Computed values

LuTaO4 (Imm2) | MACE-MPA-0+D3(BJ) (machine-learned potential) | volume 13 Å³/atom [measured: LuTaO4 (P2/c): volume 11.92 Å³/atom (diffraction)]
W3Ge2Si4 (Cm) | DFT-PBE | formation energy -0.2 eV/atom
S8Se2Sn4Ti (P3m1) | PET-MAD-S 1.6+D3(BJ) (machine-learned potential) | lowest optical phonon at the zone centre (negative if imaginary) 15.44 cm⁻¹
BaZrS3 (P3m1) | DFT-PBEsol | density 4.356 g/cm³ | mean distance to the nearest neighbour 2.659 Å | lattice constant a 4.471 Å | lattice constant c 7.151 Å | mean distance from the Zr site to its 7 nearest neighbours 2.699 Å
alpha-quartz GeO2 (P3221) | DFT-PBE | volume 14 Å³/atom [measured: volume 13.54 Å³/atom (298 K, diffraction)]
O3SnZr (R3m), +1% equibiaxial strain in (0001), other strain components zero | DFT-PBEsol | mean distance to the nearest neighbour 2.073 Å | shortest distance from O to its first shell of neighbours 2.034 Å | longest distance from O to its first shell of neighbours 2.227 Å
Br2CuFV (P2/m) | LAK | largest spin moment on one atom 2.664 μB
ZrPtNi2Si4 (Pm), +1.5% shear strain between [010] and [001] | DFT-PBEsol | density of states within about 0.2 eV of the Fermi level 0.396 states/eV per atom | energy relative to the unstrained cell 0.629 meV/atom | shear stress 0.923 GPa
GeN2Zr (P-6m2) | r2SCAN+SOC | theoretical band gap 0.0 eV
Nb2P3Ta (Immm) | optB88-vdW | density of states within about 0.2 eV of the Fermi level 0.695 states/eV per atom
ordered Sn0.25Si0.75 (P-4m2), shear strain of +2.4% between the [001] and [100] directions | DFT-PBEsol | mean distance to the nearest neighbour 2.424 Å | shortest distance from Si to its first shell of neighbours 2.379 Å | longest distance from Si to its first shell of neighbours 2.567 Å
Na2GeO3 (Cmc21), at 15 GPa | AM05 | hole mass (harmonic mean over directions) 2.955 m_e
AlGaInN3 (P3m1), uniaxial strain ε = +2.4% along [0001] | DFT-PBEsol | energy relative to the unstrained cell 7.047 meV/atom | uniaxial stress, positive in tension 7.741 GPa
ordered Lu2CTe0.5Se0.5 (R3m), constrained to the In4C2TeSe lattice | DFT-PBEsol | mean distance to the nearest neighbour 2.335 Å | mean distance from the Lu site to its first shell of neighbours 2.276 Å
In3Ga4AlSe8 (P3m1), +2% uniaxial strain along [1-100], other dimensions held | MACE-MPA-0+D3(BJ) (machine-learned potential) | energy relative to the unstrained cell 2.553 meV/atom | uniaxial stress, positive in tension 1.508 GPa
Mg3Cd2ZnSe6 (P1), Cm order with 40% unlike pairs | HSE06@PBE | theoretical band gap 2.4 eV